DFT results

Task: estimate the r2SCAN+rVV10 result for a substitutional Zn dopant (ZnNi) in hexagonal close-packed Ni (1 in 36) (remark: doubtful).
Answer: total magnetization of the cell 22.71 μ_B

Q: What does optB88-vdW give for the (001) surface of Ca2In2Bi3 (C2/m) (10.5 Å film) (remark: doubtful: it includes the strain energy of another functional's geometry)?
A: The E<sub>surf</sub> is 0.4 J/m2.

Task: estimate the HSE06 result for the (110) surface of IrCoPtAl (P4mm) (3.9 Å film).
Answer: theoretical E<sub>gap</sub> 0.0 eV

Task: estimate the HSEsol result for the (001) Sc<sub>2</sub>NiAl<sub>4</sub>Ge<sub>2</sub> surface (I4/mmm, #139) (9.3 Å film) (remark: doubtful: it includes the strain energy of another functional's geometry).
Answer: E<sub>surf</sub> 1.2 J/m2

Q: What does HSE06 give for the (11-20) YGaSe<sub>2</sub> surface (R-3m, #166) (6.0 Å film)?
A: The theoretical E<sub>gap</sub> is 1.0 eV.

Task: estimate the r2SCAN result for the (110) CoB surface (I4<sub>1</sub>/amd, #141) (5.2 Å film).
Answer: N(E) within ~0.2 eV of E<sub>F</sub> 0.622 states/eV per atom

Q: What does r2SCAN give for a neutral Br-site vacancy (VBr) (site 2 of 2) in K<sub>2</sub>ScTlBr<sub>6</sub> (R3, #146) (30-atom cell)?
A: The total magnetization of the cell is 1 μ_B and the maximum atom-resolved spin moment is 0.446 μ_B.

Q: What does LAK give for alpha-Ti (P63/mmc)?
A: The N(E) within ~0.4 eV of E<sub>F</sub> is 1.079 states/eV per atom.

Task: estimate the LDA result for a neutral S-site vacancy (VS) (site 5 of 8) in ZrSnPt<sub>2</sub>S<sub>8</sub> (P3m1, #156) (36-atom cell).
Answer: theoretical HOMO-LUMO energy gap ΔE<sub>HL</sub> 0.028 eV

Task: estimate the PBEsol result for Zr replacing Nb (ZrNb) (3-fold site) in Ba<sub>5</sub>Nb<sub>4</sub>O<sub>15</sub> (P-3m1, #164) (1 in 4).
Answer: substitution energy E<sub>sub</sub> 1.4 eV

Q: What does PBEsol give for the (001) Zr<sub>3</sub>Au<sub>2</sub>Zn<sub>4</sub> surface (C2/m, #12) (14.0 Å film)?
A: The vacuum work function is 4.3 eV.

Task: estimate the HSE06 result for the (10-11) PtCu<sub>6</sub> surface (R-3m, #166) (10.4 Å film) (remark: doubtful: it includes the strain energy of another functional's geometry).
Answer: E<sub>surf</sub> 1.5 J/m2

Q: What does PBEsol+SOC give for N replacing O (NO) (next to 1 W) in h-WO<sub>3</sub> (P6<sub>3</sub>/mcm, #193) (1 in 18)?
A: The total magnetization of the cell is 0.999 μ_B, the maximum atom-resolved spin moment is 0.452 μ_B and the maximum on-site orbital magnetic moment (absolute value) is 0.003 μ_B.

Q: What does PBEsol give for the (110) NbIr<sub>8</sub> surface (I4/mmm, #139) (17.4 Å film)?
A: The vacuum work function is 5.4 eV.

Task: estimate the LDA (VWN) result for the (100) HfAgZn surface (I4mm, #107) (7.6 Å film).
Answer: N(E) within ~0.2 eV of E<sub>F</sub> 0.810 states/eV per atom

Task: estimate the r2SCAN result for a neutral Te-site vacancy (VTe) (next to 2 In) in ordered InGaS<sub>0.5</sub>Te<sub>2.5</sub> (Cm, #8) (30-atom cell).
Answer: mean radial displacement of the defect's first coordination shell (positive outward) -0.510 Å and maximum host-atom displacement 0.650 Å

Task: estimate the MEAM (force field) result for the (100) Ti<sub>2</sub>Co surface (I4/mcm, #140) (11.6 Å film).
Answer: E<sub>surf</sub> 2.4 J/m2

Task: estimate the PBEsol result for CaNb<sub>2</sub>O<sub>6</sub> (C2/m, #12) (remark: doubtful: the cells may differ in a second way, such as a distortion that only some of them made, so their differences needn't come from the stated change).
Answer: atomic volume 14 Å³ per atom
Experiment gives CaNb2O6 (Pbcn) a volume of 12.41 Å³/atom (diffraction).

Task: estimate the HSE06 result for Sn<sub>3</sub>InGe<sub>11</sub>C<sub>3</sub> (P1, #1) (far pair) (remark: doubtful: it includes the strain energy of another functional's geometry).
Answer: pair interaction energy E<sub>int</sub> (negative values indicate attraction) -1.129 eV

Q: What does HSE06 give for neutral O in an interstitial position (O<sub>i</sub>) in TaRuPtPd (Pmmm, #47) (32-atom cell, from the pure elements) (remark: doubtful: it includes the strain energy of another functional's geometry)?
A: The formation energy is 0.5 eV.

Task: estimate the PBEsol result for the (100) Cu<sub>2</sub>NiO<sub>3</sub> surface (Pmmn, #59) (5.9 Å film) (remark: not the ground state).
Answer: N(E) within ~0.2 eV of E<sub>F</sub> 0.610 states/eV per atom, spin polarization P close to the Fermi level -9.33 % and maximum atom-resolved spin moment 1.055 μ_B

Task: estimate the HSE06 result for the (010) Nb<sub>2</sub>RhAu<sub>2</sub> surface (Immm, #71) (8.0 Å film).
Answer: vacuum work function 4.5 eV

Task: estimate the PBEsol+DMFT result for RhZn<sub>2</sub>Ga (P6<sub>3</sub>/mmc, #194).
Answer: largest screened d-shell local moment in the paramagnetic phase 0.050 μ_B, largest instantaneous d-electron local moment 1.061 μ_B and quasi-particle mass in units of the bare band mass 1.035

Q: What does r2SCAN give for the (010) La<sub>6</sub>GeTe<sub>5</sub> surface (C2/m, #12) (20.2 Å film)?
A: The vacuum work function is 2.8 eV.